Li2Zn2Mo3N6 in P3m1, temperature: 300; DFT (r2SCAN); r2SCAN-BTE phonon thermal conductivity at room temperature, maximised over all directions: 19.31 W/mK; isotopically pure average lattice thermal conductivity at room temperature (r2SCAN, BTE): 14.76 W/mK; four-phonon contribution to the total scattering rate of heat-carrying phonons at room temperature (BTE, r2SCAN): 12 %; phonon MFP at 50% of cumulative κL at room temperature from the Boltzmann transport equation with r2SCAN: 14.5 nm; r2SCAN phonon thermal conductivity in the a direction at room temperature from Boltzmann transport theory: 19.31 W/mK; lattice thermal conductivity along the b axis at room temperature (BTE, r2SCAN): 19.31 W/mK
LiSr2PdH6 in P4/mmm; phonons alone in r2SCAN, at 300 K; mean free path of conduction electrons at room temperature with the r2SCAN meta-GGA: 5.7 nm
Sr3SnN in Pm-3m; DFT (r2SCAN); calculated band-gap energy: 0.00 eV
LaRhP in I4_1md; DFT (r2SCAN); average volume per atom: 20.6 Å³ per atom
Th2FeSi3 in P6/mmm; DFT (r2SCAN); density ρ: 8.32 g/cm3; energy relative to competing phases: -23 meV atom⁻¹; cohesive energy Ec: 5.77 eV per atom; DOS(EF): 0.40 per eV per atom
NaBa2O in Cmme; DFT-PBEsol; phonon-limited temperature coefficient of resistivity α (300 K): 0.35 % per K
LiAgF4 in I4/mcm; DFT (r2SCAN); density ρ: 4.51 g/cm3; energy relative to competing phases: 32 meV atom⁻¹; cohesive energy Ec: 3.18 eV per atom
SrPtH3 in Pm-3m; DFT-PBEsol; formation energy per atom: -0.63 eV per atom
CsAuSe4 in C2/m; r2SCAN+rVV10 (remark: without LO-TO splitting); highest Γ-point phonon frequency: 279 1/cm
SbF3 in Imm2; r2SCAN+D3; average volume per atom: 15.8 Å³ per atom; vs expt.: SbF3 (Ama2): volume 16.76 Å³/atom (diffraction)
LiMg2Sn2 in I4/mmm, wavelength: 300, thickness: 10; DFT-PBE; CIELAB chroma C*ab: 4; solar absorptance of a flat surface: 24 %; T_vis (10 nm film): 16 %; bandwidth of hyperbolic dispersion: 0.00 eV
Bi2Ti3Sb2O12 in R3; DFT (r2SCAN); formation energy per atom: -2.24 eV per atom
La3Al2Ge2 in Immm; DFT (r2SCAN); maximum local moment m_max: 0.20 μB; saturation magnetisation μ_0M_s: 0.00 T; absolute value of the spin polarization at EF: 0.0 %; energy advantage of parallel spin alignment over the best alternative arrangement: -5 meV per magnetic atom
NaYMgSb2 in P3m1; r2SCAN+rVV10; density ρ: 4.47 g/cm3; energy relative to competing phases: 124 meV atom⁻¹; cohesive energy Ec: 3.40 eV per atom
NaTlIn2Se4 in I422; DFT (r2SCAN); electronic contribution to the dielectric constant: 7.42
K16Si7O12 in P-43n; DFT (r2SCAN); density ρ: 2.45 g/cm3; cohesive energy Ec: 3.99 eV per atom
Heusler Co2MnSb; DFT (r2SCAN); maximum local moment m_max: 3.60 μB; saturation magnetisation μ_0M_s: 1.31 T; energy advantage of parallel spin alignment over the best alternative arrangement: 210 meV per magnetic atom
HfTiO4 in C2/c; DFT (r2SCAN); modulus of rigidity (G): 97 GPa; Young modulus: 255 GPa
MoOCl4 in P-1; hybrid DFT (HSE06); calculated Eg^dir: 2.39 eV
Ru3Rh3Ge8 in C2; a sum over the Fermi surface (r2SCAN on LDA's structure, without spin-orbit coupling); ρλ along the worst axis: 39.7 10⁻¹⁶ Ω m²; transport spin polarization (negative if minority spins dominate): 0.0 %
TaO2Br in Cmcm; r2SCAN+rVV10; average volume per atom: 17.1 Å³ per atom
PrPdIn5 in P4/mmm; r2SCAN+rVV10 (remark: 4f levels left out); calculated band-gap energy: 0.00 eV
Ra2CuCd in R3m; anisotropic Eliashberg theory in PBEsol; superconducting critical temperature Tc (anisotropic Migdal–Eliashberg): 0.0 K
Ge3Se2Br2 in P2_1, start: r²SCAN; G0W0@r2SCAN; minimum direct band gap Eg (G0W0 on r2SCAN): 1.63 eV; r2SCAN-based G0W0 direct–fundamental gap difference: 0.00 eV
Co2Rh2CuB2 in Cmmm; DFT-PBEsol; average volume per atom: 10.0 Å³ per atom
ZrCoP in Pnma; DFT (r2SCAN); rms electron velocity at the Fermi level: 2.22 10⁵ m/s
infinite-layer SrFeO2; r2SCAN+rVV10; electron effective mass m*: 0.34 m₀
Na3Cu3As2 in R-3m; r2SCAN+rVV10 with independent particles and HSE06's gap, at long wavelengths; static birefringence Δn (IPA): 0.617; n(0) (IPA): 3.44
SrBC3N3 in R-3c; hybrid DFT (HSE06); calculated band-gap energy: 2.66 eV
LiNb2Se4 in Pmma; r2SCAN+D4; density ρ: 5.97 g/cm3; energy relative to competing phases: -5 meV atom⁻¹; DOS(EF): 0.35 per eV per atom
SrRhP in P63/mmc; DFT (r2SCAN); average volume per atom: 21.5 Å³ per atom
Mg4O3(CN2) in R-3m; DFT (r2SCAN); magnetization M: 0.00 Bohr magnetons per atom